Q: What does r²SCAN give for the (10$\bar{1}$2) facet of GdBeGe (P6$_{3}$/mmc, hexagonal)?
A: The work function φ is 3.72 eV.

Task: estimate the RPBE result for Pd3Zn23 (Pm) (remark: +0.86 eV and +0.79 eV on other faces).
Answer: DFT-RPBE adsorption energy of atomic hydrogen minus that of CO 0.41 eV

Task: estimate the r²SCAN result for the (001) facet of SrZr(PO$_{4}$)$_{2}$ (P$\bar{1}$, triclinic).
Answer: surface energy per unit area 0.61 J/m²

Q: What does r²SCAN give for Co$_{3}$NiPt$_{5}$ (I4mm, tetragonal)?
A: The bulk elastic modulus is 230 GPa.

Task: estimate the r²SCAN result for LiCu$_{4}$Mg$_{5}$(SO$_{4}$)$_{5}$F$_{5}$ (P$\bar{1}$, triclinic).
Answer: ρ 3.43 g/cm³ and energy relative to the most stable decomposition products 67 meV/atom

Task: estimate the r²SCAN+rVV10 result for the (010) facet of AlTaMoO$_{6}$ (P2$_{1}$/c, monoclinic).
Answer: surface energy per unit area 1.41 J/m²

Task: estimate the an estimate of Ce³⁺'s light (PBEsol ΔSCF and a learned potential's force constants, scaled to measurement) result for Li4Sr2CaSi2N6 (Cm) (site: Sr).
Answer: est. Ce(III) 5d-to-4f transition energy in emission 1.96 eV

Q: What does HSE give for OsPt$_{3}$Sb$_{3}$As$_{3}$Te$_{2}$ (P2$_{1}$, monoclinic)?
A: The calculated E$_{g}$ (direct) is 0.59 eV and the calculated band gap in the presence of spin-orbit coupling is 0.47 eV.